Simulation summary

formula	space group	case	functional	remark	result	experimental value
ZrSeTe	P-6m2	on the lattice of MoSeTe	MS2	-	average DOS within approximately ±0.2 eV of the Fermi level 0.739 states/eV per atom	-
yttrium nickelate	No. 167	-	DFT-LDA	-	average DOS within approximately ±0.2 eV of the Fermi level 0.405 states/eV per atom; max. atomic spin moment m_s 0.000 μB	YNiO3 (monoclinic distorted perovskite, insulating state, P21/c): ordered moment 0.7 μB (powder, for Ni)
ScAg2Mg	No. 225	-	WC	-	average DOS within approximately ±0.2 eV of the Fermi level 0.663 states/eV per atom; mean Fermi velocity ⟨v_F⟩ 5.307 10⁵ m/s	-
HfZrTi2N4	Cmmm	+4.5% biaxial strain in the (001) plane	PW91	-	average DOS within approximately ±0.2 eV of the Fermi level 0.485 states/eV per atom; E_strain 65.85 meV/atom; avg. in-plane stress (+ = tension) 20.24 GPa	-
Co2NiAl	No. 225	at 6 GPa	GGA-PBE	-	average DOS within approximately ±0.2 eV of the Fermi level 0.819 states/eV per atom; mean Fermi velocity ⟨v_F⟩ 2.303 10⁵ m/s; spin polarization P close to the Fermi level -45.58 %; max. atomic spin moment m_s 0.982 μB	-
Ru3Ni	No. 187	+3% biaxial strain in the (0001) plane	WC	-	average DOS within approximately ±0.2 eV of the Fermi level 1.018 states/eV per atom; mean Fermi velocity ⟨v_F⟩ 3.963 10⁵ m/s; E_strain 41.96 meV/atom; avg. in-plane stress (+ = tension) 16.28 GPa	-
Zr2InN	P63/mmc	-	DFT-LDA	-	average DOS within approximately ±0.2 eV of the Fermi level 0.378 states/eV per atom	-
kappa-Fe3AlC	No. 221	+1.5% uniaxial strain along [001], other dimensions held	GGA-PBE	-	average DOS within approximately ±0.2 eV of the Fermi level 0.941 states/eV per atom; spin polarization P close to the Fermi level -55.74 %; max. atomic spin moment m_s 1.077 μB	-
Cr3Si-type trimolybdenum silicide	-	-	PW91	-	average DOS within approximately ±0.2 eV of the Fermi level 0.493 states/eV per atom	-
RuSi2	No. 225	on the lattice of CoSi2	DFT-LDA	-	average DOS within approximately ±0.2 eV of the Fermi level 0.568 states/eV per atom; mean Fermi velocity ⟨v_F⟩ 6.725 10⁵ m/s	-
CeAlSn	No. 109	-2.4% biaxial strain in the (001) plane	r²SCAN	doubtful: the cells may be in different spin or electronic states, so their differences needn't come from the stated change	average DOS within approximately ±0.2 eV of the Fermi level 0.270 states/eV per atom; spin polarization P close to the Fermi level 24.52 %; max. atomic spin moment m_s 0.945 μB	-
niobium dioxide	No. 141	-0.5% biaxial strain in the (001) plane	GGA-PBE	-	average DOS within approximately ±0.2 eV of the Fermi level 0.254 states/eV per atom; E_strain 1.363 meV/atom; avg. in-plane stress (+ = tension) -3.451 GPa	-
CsCl-type RuGa	-	-	r²SCAN	-	average DOS within approximately ±0.2 eV of the Fermi level 0.860 states/eV per atom; mean Fermi velocity ⟨v_F⟩ 4.965 10⁵ m/s	-
NbSi4C3Ge2	P3m1	at 12 GPa	GFN1-xTB (tight binding)	-	average DOS within approximately ±0.2 eV of the Fermi level 0.464 states/eV per atom	-
tungsten mononitride	No. 194	-	LDA (VWN)	-	average DOS within approximately ±0.2 eV of the Fermi level 0.403 states/eV per atom; mean Fermi velocity ⟨v_F⟩ 8.007 10⁵ m/s	-
B2 MgAu	-	at 5 GPa	AM05	-	average DOS within approximately ±0.2 eV of the Fermi level 0.267 states/eV per atom; mean Fermi velocity ⟨v_F⟩ 13.84 10⁵ m/s	-
Na2ReMoO6	R-3	+1.2% shear strain between [1-100] and [0001]	GGA-PBE	-	average DOS within approximately ±0.2 eV of the Fermi level 0.275 states/eV per atom; E_strain 0.487 meV/atom; shear stress component 1.275 GPa	-
Sn2Si2CGe3	No. 38	+1.5% uniaxial strain along [010]	DFT-LDA	-	average DOS within approximately ±0.2 eV of the Fermi level 0.121 states/eV per atom	-
Sr2NbSnO6	No. 123	-	r²SCAN	-	average DOS within approximately ±0.2 eV of the Fermi level 0.338 states/eV per atom	-
ScCo4Si	No. 187	+2.4% biaxial strain in the (0001) plane, other dimensions held	GGA-PBEsol	-	average DOS within approximately ±0.2 eV of the Fermi level 1.205 states/eV per atom; spin polarization P close to the Fermi level -62.73 %; max. atomic spin moment m_s 1.476 μB	-
CrB-type calcium monosilicide	-	-	GGA-PBEsol	-	average DOS within approximately ±0.2 eV of the Fermi level 0.464 states/eV per atom; mean Fermi velocity ⟨v_F⟩ 3.736 10⁵ m/s	-
AuPdSn2	No. 164	on the lattice of AuCuSn2	DFT-LDA	-	average DOS within approximately ±0.2 eV of the Fermi level 0.475 states/eV per atom; mean Fermi velocity ⟨v_F⟩ 7.958 10⁵ m/s	-
rock-salt TiC	Fm-3m	+2% uniaxial strain along [001]	r²SCAN	-	average DOS within approximately ±0.2 eV of the Fermi level 0.129 states/eV per atom; E_strain 5.477 meV/atom; axial stress under uniaxial loading (tensile positive) 8.508 GPa	-
ZrGa2	Fddd	on the lattice of ZrSn2	DFT-LDA	-	average DOS within approximately ±0.2 eV of the Fermi level 1.140 states/eV per atom	-
TaTi3Si4	No. 47	-3% uniaxial strain along [001]	r²SCAN	-	average DOS within approximately ±0.2 eV of the Fermi level 0.558 states/eV per atom	-
Ir3CoAl6	No. 156	-	GGA-PBE	-	average DOS within approximately ±0.2 eV of the Fermi level 0.578 states/eV per atom	-
ZrTaNb2N4	No. 166	at 8 GPa	PBE+rVV10L	-	average DOS within approximately ±0.2 eV of the Fermi level 0.380 states/eV per atom	-
MgLaHg2	No. 225	+2% uniaxial strain along [110]	GGA-PBEsol	-	average DOS within approximately ±0.2 eV of the Fermi level 0.503 states/eV per atom; mean Fermi velocity ⟨v_F⟩ 7.078 10⁵ m/s	-
VSSe	-	2D sheet, -0.5% biaxial strain in its plane	GGA-PBE	-	average DOS within approximately ±0.2 eV of the Fermi level 0.595 states/eV per atom; spin polarization P close to the Fermi level -7.27 %; max. atomic spin moment m_s 0.426 μB; E_strain 0.487 meV/atom; average in-plane stress (tensile positive) -0.434 N/m	-
Ru3Ir2Co	C2/m	+1% biaxial strain in the (100) plane	GGA-PBE	-	average DOS within approximately ±0.2 eV of the Fermi level 1.066 states/eV per atom; spin polarization P close to the Fermi level -2.23 %; max. atomic spin moment m_s 0.810 μB	-
molybdenum mononitride	No. 194	-	optB88-vdW	-	average DOS within approximately ±0.2 eV of the Fermi level 0.383 states/eV per atom	-
L21 TiZr2Al	-	on the lattice of HfZr2Al	GGA-PBE	doubtful	average DOS within approximately ±0.2 eV of the Fermi level 1.145 states/eV per atom; mean Fermi velocity ⟨v_F⟩ 2.163 10⁵ m/s; max. atomic spin moment m_s 1.228 μB	-